Simulation summary

[vdW-DF-cx] EuSe2 (europium selenide) (I4/mcm): lattice parameter a = 6.283 angstrom, c lattice constant = 7.514 angstrom; vs measured: a = 6.396, c = 7.859 Å (tetragonal, single crystal, 273 K, single-crystal X-ray diffraction)
[vdW-DF2] Ba5In4Te4S7 (Imm2): lattice parameter a = 4.512 angstrom, b lattice parameter = 40.631 angstrom, c lattice constant = 7.640 angstrom; vs measured: a = 4.376, b = 39.11, c = 7.345 Å (293 K, diffraction, on the paper's own axes)
[BEEF-vdW] CsIO3 (R3m): lattice parameter a = 6.839 angstrom, c lattice constant = 8.616 angstrom; vs measured: a = 6.605, c = 8.087 Å (296 K, diffraction)
[HSEsol] CaWO4 (I41/a): lattice parameter a = 5.204 angstrom, c lattice constant = 11.204 angstrom; vs measured: a = 5.24, c = 11.35 Å (scheelite, powder, XRD)
[r2SCAN0] SmBiW2O9 (Pnma): lattice parameter a = 32.251 angstrom, b lattice parameter = 5.637 angstrom, c lattice constant = 3.992 angstrom; vs measured: a = 32.38, b = 5.664, c = 3.996 Å (293 K, diffraction, on the paper's own axes)
[r²SCAN] rhombohedral SbI3: lattice parameter a = 7.559 angstrom, c lattice constant = 21.480 angstrom; vs measured: a = 7.48 Å (BiI3 type)
[vdW-DF2] C15 LuRh2 (Fd-3m): lattice parameter a = 7.660 angstrom; vs measured: a = 7.404 Å (C15)
[r²SCAN] BaAg2SnS4 (barium silver tin sulfide) (I222): lattice parameter a = 6.862 angstrom, b lattice parameter = 7.232 angstrom, c lattice constant = 8.188 angstrom; vs measured: a = 6.854, b = 7.127, c = 8.117 Å (diffraction, on the paper's own axes)